Simulation summary

According to PBEsol on HSE06 bands+SOC, InAlN2 (R-3m) (at 5 GPa) has an electron mobility at 300 K (mean over directions) of 882.6 cm²/(V s), an electron mobility at 300 K (in the basal plane) of 839.0 cm²/(V s), an electron mobility at 300 K (along c) of 969.8 cm²/(V s), a hole mobility at 300 K (mean over directions) of 79.92 cm²/(V s), a hole mobility at 300 K (in the basal plane) of 56.66 cm²/(V s) and a hole mobility at 300 K (along c) of 126.5 cm²/(V s).
According to r2SCAN, Cu2In5Sr (C2/m, monoclinic) has a lowest optical phonon at the zone centre (negative if imaginary) of 40.08 cm⁻¹.
At the r2SCAN level, CaCl2Cs2I2 (I4/mmm, tetragonal) shows a volume of 47.0 Å³ per atom.
At the PET-OMat-S (machine-learned potential) level, ordered Sc0.4In0.2Al0.4N (C2/m, monoclinic) shows a bulk modulus of 187 GPa.
According to WC, GaIr2Sc (Fm-3m, cubic) (+2% isotropic strain within the (110) plane) has a density of states within about 0.2 eV of the Fermi level of 0.162 states/eV per atom and a mean Fermi velocity of 4.061 10⁵ m/s.
According to PBEsol, AuInO4Ra2 (P4/mmm, tetragonal) (-0.75% isotropic strain within the (110) plane) has a volume of 18.5 Å³ per atom.
At the GFN1-xTB (tight binding) level, ordered Si0.5Ge0.5 (P-6m2, hexagonal) (P = 3 GPa) shows a volume of 22.4 Å³ per atom.
According to PET-OMAD-S (machine-learned potential), CCl2N2Sr2 (C2/m, monoclinic) has a mean lattice thermal conductivity at 300 K of 3.878 W/(m K) and a mean lattice thermal conductivity at 300 K with a single isotope of each element of 3.910 W/(m K).
At the EAM (force field) level, hcp Ru (P63/mmc) (+3% uniaxial strain along [11-20], other dimensions held) (remark: without LO-TO splitting) shows a top optical phonon of 331 cm⁻¹.
According to rSCAN, AlHfPd5 (P4/mmm, tetragonal) (remark: doubtful: it includes the strain energy of another functional's geometry) has an energy of formation of -0.83 eV per atom.
At the LDA level, N2O (Pnma, orthorhombic) shows a lowest optical phonon at the zone centre (negative if imaginary) of 47.50 cm⁻¹.
At the HSE06 level, Ag2BeS4Sn (I-42m, tetragonal) (remark: doubtful: it includes the strain energy of another functional's geometry) shows an energy of formation of -0.49 eV per atom.
According to HISS, ordered In0.75Ga0.25As0.25P0.75 (R3m, rhombohedral) has a volume of 24.5 Å³ per atom.
According to PBE0, InKNbTe4Tl (I222, orthorhombic) has a calculated smallest direct gap of 2.241 eV.
According to GW (G0W0 from r2SCAN), ordered ZnS0.4Se0.2Te0.4 (Cm, monoclinic) (+2% isotropic strain within the (001) plane) has a calculated band gap of 2.25 eV.
According to r2SCAN, ordered LaIn0.5Al0.5 (Fm-3m, cubic) has a density of 5.913 g/cm³, a mean distance to the nearest neighbour of 3.370 Å, a lattice constant a of 7.783 Å and a mean distance from the Al site to its 8 nearest neighbours of 3.370 Å.
In experiments on InSe (R3m) at ambient pressure, the thermal conductivity is 8.5 W/(m K) (in the basal plane, 295 K, beam-offset time-domain thermoreflectance). In experiments on InSe (γ, R3m) at ambient pressure, the thermal conductivity is 8.5 W/(m K) (in the basal plane) and the thermal conductivity is 0.76 W/(m K) (along c). At the rev-vdW-DF2 level, gamma-InSe (R3m, rhombohedral) (P = 4 GPa) shows a lowest optical phonon at the zone centre (negative if imaginary) of 40.69 cm⁻¹, a mean lattice thermal conductivity at 300 K of 6.161 W/(m K), a lattice thermal conductivity across the c axis at 300 K of 7.080 W/(m K), a lattice thermal conductivity along the c axis at 300 K of 4.322 W/(m K) and a mean lattice thermal conductivity at 300 K with a single isotope of each element of 6.253 W/(m K).
In experiments on BiISe (Pnma), the highest zone-centre phonon is 181 cm⁻¹ (film, Raman). At the r2SCAN+D3(BJ) level, BiISe (P63mc, hexagonal) (remark: without LO-TO splitting) shows a top optical phonon of 179 cm⁻¹.
According to PBEsol, Ag4O3 (I41/amd) has a calculated band gap of 0.00 eV.
Experiment gives unstrained MnNi (L1_0, P4/mmm) a band gap of 0 eV (a metal, no gap). According to r2SCAN, MnNi (P4/mmm) (on the lattice of MnCu) has a calculated band gap of 0.00 eV.
At the r2SCAN level, ordered Ca0.2Sr0.8 (R-3m, rhombohedral) shows a volume of 53.2 Å³ per atom.
According to PBEsol, GaGe2Ni9 (P-3m1, trigonal) has a net moment of 0.05 μB per atom.
At the PBEsol level, AuBiS2 (R-3m, rhombohedral) (+0.75% isotropic strain within the (0001) plane) shows a volume of 28.4 Å³ per atom.
At the PET-OMAD-S (machine-learned potential) level, InPd4SnZn2 (P4/mmm, tetragonal) shows an energy of formation of -0.53 eV per atom.
According to PBEsol, ordered PdGe0.5Si0.5 (Pmc21, orthorhombic) (using the Ni2GeSi cell parameters) has an electron-phonon coupling constant λ of 0.233 and an electrons' mean free path at 300 K of 16.55 nm.
At the MN12-SX level, FeGa2S4 (P-3m1) shows a calculated smallest direct gap of 2.912 eV.
According to HSE06, NiPd4 (I4/mmm, tetragonal) (uniaxial strain ε = +1% along [110]) has a net moment of 0.50 μB per atom.
According to r2SCAN+rVV10, GeHfO8Ti2 (Pmmm, orthorhombic) has a calculated smallest direct gap of 1.794 eV.
At the GAM level, P3PbSbSn2Zn (P1, triclinic) (-1% isotropic strain within the (100) plane) shows an energy relative to the unstrained cell of 0.940 meV/atom and a mean in-plane stress, positive in tension of -0.521 GPa.
As measured, In2O3 (R-3c) has a volume of 12.61 Å³/atom (diffraction). According to LDA, In2O3 (P63/mmc) has a volume of 13.0 Å³ per atom.
According to rVV10, O4Ru (C2/c, monoclinic) (P = 6 GPa) has a lowest optical phonon at the zone centre (negative if imaginary) of 77.33 cm⁻¹.
According to MACE-MPA-0 (machine-learned potential), SnTa2 (I4/mmm, tetragonal) (remark: without LO-TO splitting) has a top optical phonon of 165 cm⁻¹.